Calculated properties

When Sn (Pm-3m) is calculated with PET-MAD-S 1.6 (machine-learned potential), the atomic volume is 28.6 Å³ per atom. As measured, Sn (I41/amd) has a volume of 27.06 Å³/atom (298 K, diffraction). We ran GGA-PBEsol on LiSc (Pm-3m) and found that its atomic volume is 20.5 Å³ per atom. When Ta$_2$NbMoC$_2$ (P3m1, no. 156) is calculated with PET-OMAD-S (machine-learned potential), the atomic volume is 13.3 Å³ per atom. When PdNi (P-6m2) is calculated with AM05, the atomic volume is 12.7 Å³ per atom. We ran GGA-PBEsol on cubic HgF$_2$ (at 2.5 GPa) and found that its atomic volume is 13.9 Å³ per atom. As measured, HgF2 (Fm-3m) at ambient pressure has a volume of 14.17 Å³/atom (diffraction). We ran GGA-PBEsol on YIn$_2$Cu$_3$O$_6$ (C2/m, no. 12) and found that its atomic volume is 14.2 Å³ per atom. When CoNiCu (I4mm, no. 107) is calculated with EAM (force field), the atomic volume is 11.3 Å³ per atom. We ran GGA-PBEsol on MnCdTe$_2$ (R3m, no. 160) (at 2 GPa) (remark: not the ground state) and found that its atomic volume is 30.9 Å³ per atom. When Li2Ni3SbO8 (R-3m) (+3% biaxial strain in the (0001) plane) is calculated with GGA-PBEsol, the atomic volume is 10.5 Å³ per atom. We ran PBEsol+D3 on chalcopyrite CuGaTe$_2$ (I$\bar{4}$2d, no. 122) and found that its atomic volume is 26.5 Å³ per atom. When SnSi$_3$O$_8$ (Pmmm, no. 47) (+1% biaxial strain in the (001) plane) is calculated with CHGNet 0.3.0 (machine-learned potential), the atomic volume is 9.3 Å³ per atom. We ran DFT-LDA on Ba3Sn2 (P43212) and found that its atomic volume is 36.8 Å³ per atom. When Sn$_2$N$_2$S (P6$_3$/mmc, no. 194) is calculated with GGA-PBE (remark: doubtful), the atomic volume is 15.4 Å³ per atom. We ran MACE-MPA-0 (machine-learned potential) on RuSi$_2$ (Fm$\bar{3}$m, no. 225) and found that its atomic volume is 15.3 Å³ per atom. When A15 V$_3$Si is calculated with GGA-PBEsol, the atomic volume is 12.6 Å³ per atom. In experiments on V3Si (Pm-3n), the volume is 13.30 Å³/atom (diffraction). We ran GGA-PBEsol on PdNi$_3$In$_2$ (P$\bar{6}$m2, no. 187) and found that its atomic volume is 15.8 Å³ per atom. When CuAu-ordered InGaSb$_2$ (P$\bar{4}$m2, no. 115) (+0.5% biaxial strain in the (001) plane) is calculated with PBE+D3(BJ), the atomic volume is 32.0 Å³ per atom. When GeBi2Se2Te2 (R-3m) is calculated with rVV10, the atomic volume is 30.1 Å³ per atom. We ran GGA-PBE on Ga$_3$AlN$_4$ (P$\bar{4}$3m, no. 215) (+0.5% uniaxial strain along [111]) and found that its atomic volume is 11.5 Å³ per atom. When Na$_3$SbS$_3$ (R3c, no. 161) (at 2 GPa) is calculated with PET-OMat-S (machine-learned potential), the atomic volume is 21.9 Å³ per atom. We ran PBE+D4 on C (Fd$\bar{3}$m, no. 227) (+0.75% biaxial strain in the (111) plane) and found that its atomic volume is 5.7 Å³ per atom. As measured, unstrained C (Fd-3m) has a volume of 5.67 Å³/atom (313 K, diffraction). We ran PET-MAD-S 1.6 (machine-learned potential) on In4Sb3As (P3m1) and found that its atomic volume is 33.2 Å³ per atom. When Co$_4$TaZrSi$_4$ (C2/m, no. 12) is calculated with MACE-MPA-0 (machine-learned potential), the atomic volume is 13.0 Å³ per atom. When Co$_8$SiGe$_3$ (Imm2, no. 44) (at 8 GPa) is calculated with GGA-PBEsol, the atomic volume is 10.6 Å³ per atom. We ran PET-OMat-S (machine-learned potential) on GaAlN2 (Pmn21) (-2.4% uniaxial strain along [100]) and found that its atomic volume is 11.0 Å³ per atom. When Hg$_3$ZnSe$_2$TeS (Pm, no. 6) (+1% biaxial strain in the (001) plane) is calculated with GGA-PBEsol, the atomic volume is 28.0 Å³ per atom. We ran AM05 on CsSrI$_3$ (Pm$\bar{3}$m, no. 221) and found that its atomic volume is 50.7 Å³ per atom. We ran MACE-MPA-0 (machine-learned potential) on Fe3Ni5Zn2 (P4/mmm) and found that its atomic volume is 11.8 Å³ per atom. When NaCuSe (P4/nmm) is calculated with PET-OMat-S (machine-learned potential), the atomic volume is 19.2 Å³ per atom. When it is measured, the volume is 19.11 Å³/atom (diffraction). We ran GGA-PBEsol on Ga2AlSb3 (P3m1) and found that its atomic volume is 28.8 Å³ per atom. We ran GGA-PBE on Zn$_2$BiBr (R$\bar{3}$m, no. 166) (at 2 GPa) and found that its atomic volume is 24.4 Å³ per atom. We ran GGA-PBEsol on Ga3NPAs (Cm) (+1% biaxial strain in the (001) plane) and found that its atomic volume is 17.7 Å³ per atom.